Hg3Mg3S4Se2 in No. 8 / PET-MAD-S 1.6 (machine-learned potential) / formation energy -0.90 eV/atom
S2Sn in No. 122 / LDA (remark: doubtful: it includes the strain energy of another functional's geometry) / formation energy -0.37 eV/atom [observed: S2Sn (P-3m1): formation enthalpy -153.6 kJ/mol (298 K)]
Al3NiPtRh in No. 156 / BEEF-vdW / formation energy -0.87 eV/atom
Ba2O2Sb2Te3 in No. 12 / r²SCAN+D3(BJ) (remark: doubtful: it includes the strain energy of another functional's geometry) / formation energy -1.55 eV/atom
Rb2K2Ag2AsP in Pm / PET-MAD-S 1.6 (machine-learned potential) / formation energy -0.46 eV/atom
MoNi2TiZn2 in No. 164 / r²SCAN / formation energy -0.21 eV/atom
Sr2PdPtAs2 in Pc / optB88-vdW (remark: doubtful: it includes the strain energy of another functional's geometry) / formation energy -1.02 eV/atom
WRuPtPd in Pmmm / TM / formation energy -0.04 eV/atom
Hg4BiSb7 in P3m1 / r²SCAN / formation energy 0.04 eV/atom
CuPtScSn in No. 216 / LDA / formation energy -0.72 eV/atom
MgTaCu2 in Pmmm / r²SCAN / formation energy 0.05 eV/atom
HfTiMo2 in Fm-3m / HSE06 (remark: doubtful: it includes the strain energy of another functional's geometry) / formation energy 0.13 eV/atom
L11 CuPt / RPA@r²SCAN / formation energy -0.19 eV/atom
CdTi2 in No. 139 / MS0 / formation energy -0.11 eV/atom
Ta2CuAl in I4/mmm / BLYP / formation energy -0.10 eV/atom
Se6SnTi2 in No. 12 / rVV10 / formation energy -0.78 eV/atom
PdSrZn4 in No. 216 / r²SCAN / formation energy -0.29 eV/atom
NiSi in No. 225 / HSE06 (remark: doubtful: it includes the strain energy of another functional's geometry) / formation energy 0.07 eV/atom [observed: NiSi (Pnma): formation enthalpy -86.3 kJ/mol]
As2BaP in No. 12 / revTPSS (remark: doubtful: it includes the strain energy of another functional's geometry) / formation energy -0.71 eV/atom
Ga2Ge2O7 in No. 12 / r²SCAN / formation energy -1.86 eV/atom
Bi4Ir4S3Se in No. 146 / PET-MAD-S 1.6 (machine-learned potential) / formation energy -0.34 eV/atom
Ag2Se3Ti in No. 44 / TPSS (remark: doubtful: it includes the strain energy of another functional's geometry) / formation energy -0.46 eV/atom
GaPt2Sc in No. 119 / GGA-PBEsol / formation energy -0.96 eV/atom
Sr2ScNbO6 in R-3 / HSE06 / formation energy -3.25 eV/atom
Al3PtTa2 in No. 194 / HSE06 / formation energy -0.74 eV/atom
Cu5Sn2 in No. 123 / WC (remark: doubtful: it includes the strain energy of another functional's geometry) / formation energy 0.16 eV/atom
NaYSSe in R3m / WC / formation energy -1.82 eV/atom
Pt2Rh2Ti3V in No. 69 / r²SCAN (remark: not the ground state; doubtful) / formation energy -0.78 eV/atom
B3InP4 in No. 8 / r²SCAN+rVV10 (remark: doubtful: it includes the strain energy of another functional's geometry) / formation energy -0.12 eV/atom
CNbSnV in No. 164 / PET-MAD-S 1.6 (machine-learned potential) / formation energy -0.46 eV/atom
SnGe4Pb in P3m1 / GGA-PBEsol / formation energy 0.15 eV/atom
PS3Zn in No. 12 / HSE06+D3(BJ) / formation energy -0.63 eV/atom